Computed values

crystal	symmetry	system	experiment	functional	remark	result
V2Zr2S5Se3	Pm	-	-	r²SCAN+D3(BJ)	-	net magnetization 0.17 μB/atom
monoclinic C₃H₃ClN₂O₃	P2₁/m, monoclinic	-	-	rVV10	doubtful	hole conductivity effective mass (directional harmonic mean) 4.031 mₑ
H4FeO2Br2	C2/m	spins parallel	-	MVS	-	maximum site-projected spin moment 3.638 μ_B
cubic Pd₇Pb	Fm3̄m, cubic	external pressure of 4 GPa	-	DFT (PBEsol)	-	DOS within ~0.2 eV of EF 1.232 states/eV per atom
YCuGeS3	P21/m	-	-	PET-MAD-S 1.6 (machine-learned potential)	-	volume 21.1 Å3/atom
ZrMo3V2N6	P3m1	-	-	DFT-LDA	-	theoretical VBM–CBM gap 0.00 eV
tetragonal Cs₂KYBr₆	P4/mmm, tetragonal	P4/mmm ordering, 33% unlike pairs	-	hybrid DFT (HSE06)	-	energy relative to the ordered Fm3̄m structure 100.6 meV per atom
BaScSiF	P4/nmm	-	-	vdW-DF3-opt2	-	formation enthalpy -1.82 eV atom⁻¹
trigonal ZrPt₂SSe₅	P3m1, trigonal	lattice fixed to that of VPt₂SSe₅	-	mBEEF	-	DOS within ~0.2 eV of EF 0.137 states/eV per atom
AlB2-type MoB₂	-	uniaxial strain ∥ [11̄00]: -1%	-	DFT (r2SCAN)	-	DOS within ~0.2 eV of EF 0.475 states/eV per atom; mean Fermi velocity ⟨vF⟩ 6.710 10⁵ m/s; E_strain 1.375 meV per atom; uniaxial stress (tension positive) -5.125 GPa
orthorhombic AlVO₄	Cmcm, orthorhombic	-	-	DFT (PBEsol)	-	hole conductivity effective mass (directional harmonic mean) 1.855 mₑ; polycrystalline shear modulus in the Voigt-Reuss-Hill approximation 69.71 GPa; VRH-averaged elastic modulus E 173.4 GPa; Poisson's ratio (Voigt–Reuss–Hill average) 0.244; isotropic aggregate VP 7.538 km/s
tetragonal Y₂CoNi₄Si₃	P4̄m2, tetragonal	-	-	PET-OMat-S (machine-learned potential)	-	volume 14.8 Å3/atom
tetragonal SrAu₄In₂	I4/mmm, tetragonal	-	-	DFT (r2SCAN)	-	volume 21.5 Å3/atom
tetragonal MnAlGe	I4mm, tetragonal	-	MnAlGe (P4/nmm): band gap 0 eV (metallic, no gap)	HSEsol	-	theoretical VBM–CBM gap 1.77 eV
trigonal IrPt₄Ag₃	P3m1, trigonal	-	-	TASK	-	net magnetization 0.26 μB/atom
orthorhombic HgVS₂	Pmc2₁, orthorhombic	↑↓↑↓ spin stacking of (100) planes	-	DFT-LDA	-	DOS within ~0.4 eV of EF 0.598 states/eV per atom; maximum site-projected spin moment 0.167 μ_B
orthorhombic CrPd₂	Fmmm, orthorhombic	-	-	DFT (r2SCAN)	-	volume 14.6 Å3/atom
monoclinic HgCd₃SeTe₃	Cm, monoclinic	-	-	DFT (PBEsol)	-	volume 32.7 Å3/atom
rhombohedral Cd₂Zn₃S₂Te₃	R3m, rhombohedral	(0001) in-plane biaxial strain of -2%	-	Stillinger-Weber (force field)	-	E_strain 9.385 meV per atom; mean in-plane normal stress in the tension-positive convention -3.027 GPa
monoclinic Ta₂Nb₇	C2/m, monoclinic	-	-	DFT (r2SCAN)	-	volume 18.0 Å3/atom
cubic CuSnBi	P4̄3m, cubic	-	-	PET-OMat-S (machine-learned potential)	-	lowest zone-center optical phonon frequency (negative if imaginary) 37.11 cm-1
triclinic Ag₃AuSb₄Te₄	P1̄, triclinic	P1̄ ordering, 33% unlike pairs	-	DFT (PBEsol)	-	calculated density 7.938 g/cm³; average nearest-neighbor distance ⟨dNN⟩ 2.785 Å; length of lattice vector a 8.696 Å; lattice parameter b 8.737 Å; c lattice constant 10.39 Å
orthorhombic Ni₃Li	Pmm2, orthorhombic	-	-	DFT (PBEsol)	-	formation enthalpy 0.02 eV atom⁻¹
ScPdCu3Ni	R3m	+1.5% biaxial strain in the (0001) plane, other dimensions held	-	DFT-LDA	-	DOS within ~0.2 eV of EF 0.443 states/eV per atom
trigonal V₂TiSi₂C₅	P3m1, trigonal	(0001) in-plane biaxial strain of +0.5%	-	DFT (r2SCAN)	-	theoretical VBM–CBM gap 0.00 eV
Fe2Si	P-62m	at 6 GPa	-	DFT (PBEsol)	-	net magnetization 1.10 μB/atom
tetragonal CaFeCoSiGe	P4mm, tetragonal	-	-	vdW-DF2	-	volume 16.9 Å3/atom
hexagonal MnFe	P6̄m2, hexagonal	P6̄m2 ordering, 64% unlike pairs	-	rev-vdW-DF2	doubtful: it includes the strain energy of another functional's geometry	formation enthalpy 0.47 eV atom⁻¹
cubic Ca₂Ta₂O₇	Fd3̄m, cubic	-	volume 12.67 Å³/atom (diffraction)	PET-MAD-S 1.6 (machine-learned potential)	-	volume 12.9 Å3/atom
MgHg3SSe3	P3m1	-	-	DFT-LDA	-	bulk modulus K 67 GPa
NiAs-type VS	P6₃/mmc, hexagonal	external pressure of 2.5 GPa	VS (P63/mmc) at ambient pressure: volume 14.21 Å³/atom (diffraction)	SevenNet-l3i5 (machine-learned potential)	-	volume 13.1 Å3/atom
rhombohedral VO	R3̄m, rhombohedral	input structure in space group C2/m	VO (Fm-3m): formation enthalpy -440 kJ/mol (298 K)	RPA@r²SCAN	-	formation enthalpy -1.81 eV atom⁻¹